Computed values

## SnZrNb2O8 [Pmm2]
SevenNet-0 (machine-learned potential) results
atomic volume: 12.0 Å³ per atom

## Mo3 S8 Sn1 [Imm2, No. 44]
DFT-LDA results
atomic volume: 18.0 Å³ per atom

## GaAlO3 [Cm], -3% biaxial strain in the (010) plane, other dimensions held
DFT (PBEsol) results
calculated direct band gap: 3.474 eV
expt.: GaAlO3 (alloy, R-3c): band gap 6.45 eV (film, XPS energy-loss onset)

## In2GaBi3 [Imm2]
DFT (PBEsol) results
density: 7.167 g/cc
mean NN distance: 2.798 Å
unit-cell parameter a: 4.654 Å
b: 13.97 Å
lattice parameter c: 6.600 Å
mean distance d<sub>avg</sub> of the 4 nearest atoms from the Bi site: 2.855 Å

## Ge2 Pb1 Si1 [P3m1, No. 156]
DFT (PBEsol) results
atomic volume: 26.0 Å³ per atom

## Ge2 Ni1 Pd1 [Pmn2<sub>1</sub>, No. 31]
DFT (PBE) results
atomic volume: 15.2 Å³ per atom

## trigonal Te [P3121], +1.5% biaxial strain in the (0001) plane
PBE+D3(BJ) results
unit-cell parameter a: 4.361 Å
lattice parameter c: 5.886 Å
density: 6.556 g/cc
mean NN distance: 2.931 Å
shortest Te–neighbor distance in the first coordination shell: 2.931 Å
longest center-to-vertex distance in the Te coordination polyhedron: 2.931 Å
expt.: unstrained Te (hexagonal (A8), P3121): a = 4.457, c = 5.929 Å (293 K); unstrained Te (hexagonal chains, P3121): density 6.25 g/cm³ (298 K)

## C1 Ge1 Sn2 [P6<sub>3</sub>mc, No. 186], +2% (0001) biaxial strain
DFT-LDA results
DOS within ~0.2 eV of E<sub>F</sub>: 0.119 states/eV per atom
E(ε) − E(0): 8.211 meV per atom
avg. in-plane stress (+ = tension): 3.102 GPa

## CrPbO4 [Cmmm], -0.5% biaxial strain in the (001) plane
DFT-LDA results
net magnetic moment μ: 0.33 μB/atom

## O6 Re1 W1 [P4/mmm, No. 123]
PET-OMAD-S (machine-learned potential) results
shear modulus (VRH average): 126.3 GPa
VRH-averaged elastic modulus E: 322.5 GPa

## ReRu [P3m1], +1.5% biaxial strain in the (0001) plane
WC results
DOS within ~0.2 eV of E<sub>F</sub>: 0.759 states/eV per atom

## ordered GaSe<sub>0.5</sub>S<sub>0.5</sub>, free-standing 2D crystal
DFT (PBEsol) results
remark: doubtful
VBM depth below vacuum: 6.15 eV